Computed values

ordered Si₀.₅Ge₀.₃₇₅Sn₀.₁₂₅ (space group Amm2, #38), at 4 GPa by GFN1-xTB (tight binding) → calculated band gap 0.0 eV
MgSn4S5 (space group I4/m) by PBEsol → formation energy -0.6 eV per atom
C10H16N4O4 (space group P21/c), at 1 GPa by rev-vdW-DF2 → volume 9 Å³ per atom [experimental value: C10H16N4O4 (P21/c) at ambient pressure: volume = 9.21 Å³/atom (150 K, diffraction)]
ordered Hf₀.₅Ti₀.₅SnS₄ (space group C2/m, #12), +3.6% biaxial strain in the (001) plane by HSE06 → volume 24 Å³ per atom